DFT results

At the DFT-r2SCAN level, cubic Rb2LiCoF6 in Fm-3m, No. 225 shows a volume per atom of 13.6 Å³ per atom. At the DFT-r2SCAN level, Ba2Ag2CoO2Se2 in I4/mmm shows a volume per atom of 20.1 Å³ per atom. Measurements on it find a volume of 19.85 Å³/atom (298 K, diffraction). According to HSEsol, tetragonal Li4BaSrTe4 in P4/mmm, No. 123 has a volume per atom of 26.7 Å³ per atom. According to DFT-PBE, trigonal CsNa2Lu3F12 in P3, No. 143 has a volume per atom of 13.4 Å³ per atom. At the r2SCAN+D4 level, PCl13 in I-4 shows a volume per atom of 30.2 Å³ per atom. At the r2SCAN+D4 level, orthorhombic PBrF4 in Cmcm, No. 63 shows a volume per atom of 18.2 Å³ per atom. According to r2SCAN0, monoclinic MgB2O4 in C2, No. 5 has a volume per atom of 7.7 Å³ per atom. According to r2SCAN+rVV10, tetragonal Be3As2 in P42/nmc, No. 137 has a volume per atom of 14.7 Å³ per atom. At the DFT-PBE level, hexagonal CeCuSi in P63/mmc, No. 194 shows a volume per atom of 19.9 Å³ per atom. Experimentally, it has a volume of 20.44 Å³/atom (diffraction). According to r2SCAN+U, monoclinic Ag2MnPdF6 in P21/c, No. 14 has a volume per atom of 13.7 Å³ per atom. At the DFT-r2SCAN level, tetragonal YFe2H5 in P4/nmm, No. 129 shows a volume per atom of 8.5 Å³ per atom. At the r2SCAN+rVV10 level, rhombohedral NaBiS2 in R-3m, No. 166 shows a volume per atom of 23.5 Å³ per atom.